Simulation summary

| Formula | Space group | Theory | Result | expt. |
|---|---|---|---|---|
| NaLuO₂ | P6₃/mmc | DFT (r2SCAN) | volume 13 Å³/atom | - |
| AgF₂ | Pna2₁ | DFT (r2SCAN) | density 5.71 g/cm³; energy above competing phases 9 meV/atom; cohesive energy 2.86 eV/atom | AgF2 (Pbca): density = 5.942 g/cm³ (293 K) |
| Ca₂Be₂ZrN₄ | R3̄m | DFT (r2SCAN) | density 4.08 g/cm³; energy above competing phases 83 meV/atom; cohesive energy 5.48 eV/atom | - |
| GdPd₂Bi | I4/mmm | DFT (r2SCAN) | largest atomic moment 7.07 μB; magnetisation 0.00 T; size of the spin polarisation at Fermi level 0.0 %; lead of parallel spins over the best other order -4 meV per magnetic atom | - |
| TlNO₃ | Pnma | DFT (PBEsol) | net magnetic moment 0.0 μB/atom | - |
| MnP-type RhGe | - | DFT (r2SCAN) | formation energy -0.6 eV/atom | formation enthalpy = -113.8 kJ/mol (direct synthesis calorimetry) |
| Tl₂Sr₂Se₃ | R3̄m | DFT (PBE) | formation energy -1.3 eV/atom | - |
| Th2CN | R-3m | DFT (r2SCAN) | bulk modulus 170 GPa | - |
| Ti₅NbAl₃ | P6₃/mmc | DFT (r2SCAN) | formation energy -0.4 eV/atom | - |
| CaLaSi₄ | I4̄m2 | DFT (r2SCAN) | net magnetic moment 0.0 μB/atom | - |
| β-NaAlO₂ | - | DFT (r2SCAN) | density 2.77 g/cm³; energy above competing phases -107 meV/atom; cohesive energy 5.40 eV/atom | density = 2.74 g/cm³ (β) |
| NdAgSb2 | P4/nmm | r2SCAN+rVV10 | density 8.07 g/cm³; energy above competing phases -68 meV/atom; states at Fermi level 0.21 per eV per atom | - |
| Li₂FeSiO₄ | Imma | r2SCAN+U | density 3.14 g/cm³; energy above competing phases 46 meV/atom | - |
| SrPdBi | Pnma | DFT (PBE) | density 8.23 g/cm³; energy above competing phases -57 meV/atom; cohesive energy 3.37 eV/atom; states at Fermi level 0.61 per eV per atom | - |
| KNbV₂O₈ | R3̄m | r2SCAN+rVV10 | net magnetic moment 0.0 μB/atom | - |
| Sr₄Ag₂C₆Se₅ | P321 | r2SCAN+rVV10 | volume 21 Å³/atom | - |